According to rVV10, monoclinic PdTeSe (P2_1/c) (ε_[010] = +1.6%, uniaxial) has a lowest q = 0 optical phonon frequency ν_opt (minus sign if imaginary) of 52.01 1/cm. At the MACE-MPA-0 (machine-learned potential) level, A15 niobium shows a volume per atom of 18.8 Å³ per atom. In experiments on Nb (Im-3m), the volume is 18.07 Å³/atom (diffraction). According to r2SCAN, orthorhombic SiZr2TiO8 (Cmm2) has a reciprocal of the direction-averaged inverse hole effective mass of 2.340 m_e. According to PBEsol, K2AgAuTe2 (P-6m2) has a lowest q = 0 optical phonon frequency ν_opt (minus sign if imaginary) of 32.25 1/cm.